We ran DFT-r2SCAN on HfOsIrAl (F-43m) and found that its formation energy is -0.90 eV/atom.
When thenardite-type Cd₂O₄Si is calculated with DFT-HSE06, the theoretical least direct gap is 3.32 eV and the theoretical band gap with spin-orbit coupling is 3.21 eV.
When Cs₃PS₄ (Pnma) is calculated with DFT-r2SCAN, the density is 3.39 g/cm³, the energy above competing phases is -79 meV/atom and the cohesive energy is 3.38 eV/atom.
We ran DFT-r2SCAN on NNb (P6̄2m) and found that its shear modulus is 177 GPa and its Young's modulus is 444 GPa. When NNb (hexagonal epsilon, P63/mmc) is measured, the shear modulus is 201 GPa (ceramic, 300 K, ultrasonic measurements). When NNb (ε, hexagonal, P63/mmc) is measured, the Young's modulus is 480 GPa.
When BeS₂Zn (Cm) is calculated with DFT-r2SCAN, the energy above competing phases is 23 meV/atom.
We ran DFT-r2SCAN on AlMnZr (010) (Cmcm) and found that its surface energy is 1.80 J/m2.
When Ag₄AuO₃₂Ru₃S₈ (P1̄) is calculated with DFT-HSE06, the formation energy is -1.07 eV/atom.
When AgLu₁₁O₂₈Ta₄ (P1) is calculated with r2SCANh, the magnetic moment is 0.00 μB/atom.
We ran r2SCAN+U on Ca₃O₁₃Sr₂V₃ (P2₁/m) and found that its volume is 14.6 Å³/atom.
We ran DFT-r2SCAN on C₃Sc₂Tl₄Zr₂ (P3̄m1) and found that its density is 8.69 g/cm³, its energy above competing phases is 18 meV/atom, its cohesive energy is 5.18 eV/atom and its states at Fermi level is 0.28 per eV per atom.
We ran DFT-r2SCAN on Zr3SiC2 (P63/mmc) and found that its density is 5.93 g/cm³, its energy above competing phases is 76 meV/atom, its cohesive energy is 7.08 eV/atom and its states at Fermi level is 0.28 per eV per atom.
We ran DFT-r2SCAN on AlIrLa₂O₆ (100) (P2₁/c) and found that its surface energy is 1.63 J/m2.
We ran r2SCAN+rVV10 on BiPb₂Te₄Tl (P4/mmm) and found that its bulk modulus is 45 GPa.
We ran DFT-r2SCAN on CsCl-type MgPd (111) and found that its surface energy is 1.41 J/m2.
We ran DFT-r2SCAN on MgN₂W (011̄2) (R3m) (remark: may be polar) and found that its surface energy is 3.00 J/m2.
We ran r2SCAN+rVV10 on La4PtSe3 (Cmmm) and found that its volume is 28.3 Å³/atom.
We ran DFT-r2SCAN on Cu24Al7Sb (Amm2) and found that its magnetic moment is 0.00 μB/atom.
We ran r2SCAN+rVV10 on MgGa2Se4 (Pnnm) and found that its magnetic moment is 0.00 μB/atom.
We ran DFT-HSE06 on AuCa₆Ga₁₇La₆O₆S₃₆ (P1) and found that its formation energy is -1.55 eV/atom.
We ran DFT-r2SCAN on Li3NbO4 (I-42m) and found that its theoretical band gap is 5.84 eV.
We ran an optimally tuned hybrid (PBE-based, with a spin-orbit correction) on As₂Ca₂O₇ (P1̄) and found that its theoretical excess of the least direct gap over the band gap, by the optimally tuned hybrid is 0.11 eV.
We ran r2SCANh on Al₄C₄Th (I4/m) and found that its theoretical least direct gap is 1.02 eV, its theoretical band gap with spin-orbit coupling is 0.56 eV, its density is 5.75 g/cm³ and its energy above competing phases is -28 meV/atom.
When CaLa₅N₂₁OSi₁₂ (P1) is calculated with r2SCAN+U ΔSCF, scaled to measurement, the estimated energy of Ce³⁺'s lowest 4f-5d absorption is 2.74 eV.
We ran DFT-r2SCAN on Cs₃N₁₆Ti₁₂ (R3̄m) and found that its volume is 12.5 Å³/atom.
When RbScSeTe (R3m) is calculated with r2SCAN+rVV10, the magnetic moment is 0.00 μB/atom.
We ran DFT-r2SCAN on Hf₂LuRe₆ (R3̄m) and found that its formation energy is -0.39 eV/atom.
When Be₄Se₅Zn (I4̄) is calculated with DFT-HSE06, the theoretical least direct gap is 4.09 eV and the theoretical band gap with spin-orbit coupling is 3.44 eV.
We ran DFT-r2SCAN on Ac₂C₃ (I4̄3d) and found that its magnetic moment is 0.00 μB/atom.
We ran DFT-r2SCAN on BBiNb (Cmcm) and found that its shear modulus is 26 GPa and its Young's modulus is 67 GPa.
When SnGeO4 (Pbcn) (gap: HSE06, wavelength: 589, thickness: 500) is calculated with r2SCAN with independent particles and HSE06's gap, the spread of the onset of absorption between polarisations is 0.52 eV, the absorption coefficient at 589 nm is 0.00 per μm, the limiting solar efficiency of a film 500 nm thick is 0.6 %, the electronic permittivity by independent particles is 3.75 and the Abbe number is 37.2.
When ScIrMo6O16 (Immm) is calculated with r2SCAN+U, the shear modulus is 95 GPa and the Young's modulus is 251 GPa.
When AgAl₂GaP₂S₂ (Pmc2₁) is calculated with DFT-r2SCAN, the density is 3.55 g/cm³, the energy above competing phases is 21 meV/atom and the cohesive energy is 3.95 eV/atom.